1. Pb2HfNbO6 [P4/mmm], biaxial ε∥ = +1.5%, (001) plane: PBEsol strain perpendicular to the (001) plane -0.975 %
2. 2H-TaS2: LDA volume per atom 17.7 Å³/atom; vs experiment: volume = 19.18 Å³/atom (diffraction)
3. ordered GaSe0.25S0.75 [P3m1]: PET-MAD-S 1.6+D3(BJ) (machine-learned potential) volume per atom 22.1 Å³/atom
4. SbP4TaO10 [Pc]: PBE compression modulus 39 GPa